DFT results

Task: estimate the GGA-PBE result for diamond-cubic germanium in No. 227.
Answer: volume 23.9 Å³/atom
In the lab, Ge (Fd-3m) shows a volume of 22.63 Å³/atom (298 K, diffraction).

Q: What does PBE+U give for CrBa₂Si₂O₈ in No. 32?
A: The energy of formation is -3.08 eV/atom.

Q: What does PET-MAD-S 1.6 (machine-learned potential) give for InGa2B3N6 in P3m1 (at 4.5 GPa)?
A: The volume is 9.0 Å³/atom.

Q: What does rVV10 give for ordered W₀.₅Mo₀.₅Te₂ in No. 187 (+1.6% [11̄00] uniaxial strain, lateral dimensions fixed)?
A: The energy relative to the unstrained cell is 2.347 meV/atom and the uniaxial stress, positive in tension is 1.756 GPa.

Task: estimate the vdW-DF2 result for VW2NbS8 in P3m1 (+2.25% biaxial strain in the (0001) plane).
Answer: net moment 0.07 μB/atom

Q: What does GGA-PBE give for Mo₂NbTaC₂ in No. 156 (P3m1-ordered, unlike-pair fraction 30%)?
A: The density of states within about 0.4 eV of the Fermi level is 0.383 states/eV per atom.

Task: estimate the PET-OMAD-S (machine-learned potential) result for CsMgBi in P4/nmm.
Answer: bulk modulus 16 GPa

Task: estimate the PBE0@PBE result for a two-dimensional (2D) nanosheet of gallium monosulfide (biaxially strained in plane by +4.5%).
Answer: calculated band gap 2.91 eV

Task: estimate the DFT-LDA result for Sc2Ge3Se6 in R3m.
Answer: energy of formation -0.89 eV/atom

Task: estimate the SevenNet-0 (machine-learned potential) result for Na3NbO8 in I-42m.
Answer: energy of formation -1.31 eV/atom

Q: What does r²SCAN+rVV10 give for CoIr2NiAl4 in I4mm?
A: The density of states within about 0.2 eV of the Fermi level is 0.345 states/eV per atom.

Q: What does GGA-PBE give for rock-salt lead sulphide (at 2 GPa)?
A: The calculated band gap is 0.38 eV.
In the lab, PbS (Fm-3m) at ambient pressure shows a band gap of 0.4 eV (bulk).